{"formula": "RbBe2ScAl6V2O18", "sg": "R-3m, no. 166", "xc": "r2SCAN", "compression modulus [GPa]": 66}
{"formula": "YRu2Al2B", "sg": "P4/mmm, no. 123", "xc": "r2SCAN", "compression modulus [GPa]": 155}
{"formula": "CuInSe2", "sg": "C2/m, no. 12", "xc": "r²SCAN+rVV10", "compression modulus [GPa]": 59, "experiment": "CuInSe2 (chalcopyrite, I-42d): bulk modulus 48 GPa"}
{"formula": "ordered In0.5Al1.5Te3", "sg": "P31, no. 144", "xc": "r2SCAN", "compression modulus [GPa]": 25}
{"formula": "Ba6Ga2TeO12", "sg": "Fmmm, no. 69", "xc": "r²SCAN+rVV10", "compression modulus [GPa]": 91}
{"formula": "Co4Sc3GaCr4O16", "sg": "P2", "xc": "r2SCAN", "compression modulus [GPa]": 184}
{"formula": "Sn3Te", "sg": "P4/mmm, no. 123", "xc": "r²SCAN+rVV10", "compression modulus [GPa]": 52}
{"formula": "CaTiGe", "sg": "P4/nmm, no. 129", "xc": "r2SCAN", "compression modulus [GPa]": 61}
{"formula": "FeIr3", "sg": "Pm-3m, no. 221", "xc": "r2SCAN", "compression modulus [GPa]": 307}
{"formula": "LiZnSiPN4", "sg": "I-4, no. 82", "xc": "r2SCAN", "compression modulus [GPa]": 186}
{"formula": "B20 PtGa", "xc": "r2SCAN", "compression modulus [GPa]": 192}
{"formula": "Co2NiGe6", "sg": "Immm, no. 71", "xc": "r2SCAN", "compression modulus [GPa]": 135}
{"formula": "Cs4NaSnWO3F9", "sg": "P3m1, no. 156", "xc": "r2SCAN", "compression modulus [GPa]": 26}
{"formula": "BaPd2P2", "sg": "P4/mmm, no. 123", "xc": "r2SCAN", "compression modulus [GPa]": 67}
{"formula": "Zr2O2Te", "sg": "P-3m1, no. 164", "xc": "r2SCAN", "compression modulus [GPa]": 137}
{"formula": "OsIr", "sg": "R-3m", "xc": "r2SCAN", "compression modulus [GPa]": 404}
{"formula": "CuMgTi2O6", "sg": "P-1, no. 2", "xc": "r²SCAN+U", "compression modulus [GPa]": 159}
{"formula": "Sm2MgSiO6", "sg": "P21/c, no. 14", "xc": "r2SCAN", "compression modulus [GPa]": 178}
{"formula": "SrMnO3", "sg": "R-3m, no. 166", "xc": "r²SCAN+U", "compression modulus [GPa]": 123, "experiment": "SrMnO3 (4-layer polytype, P63/mmc): bulk modulus 136 GPa (powder, compression in nitrogen medium to 40 GPa)"}
{"formula": "ZnIr2S4", "sg": "Pnma", "xc": "r2SCAN", "compression modulus [GPa]": 139}
{"formula": "Li2BiAsS4", "sg": "P21, no. 4", "xc": "r²SCAN+D4", "compression modulus [GPa]": 25}
{"formula": "Cu29Se16", "sg": "P1", "xc": "r2SCAN", "compression modulus [GPa]": 28}
{"formula": "ThCo", "sg": "I41/amd, no. 141", "xc": "r²SCAN+rVV10", "compression modulus [GPa]": 107}
{"formula": "Hf2TiO6", "sg": "Cc, no. 9", "xc": "r2SCAN", "compression modulus [GPa]": 196}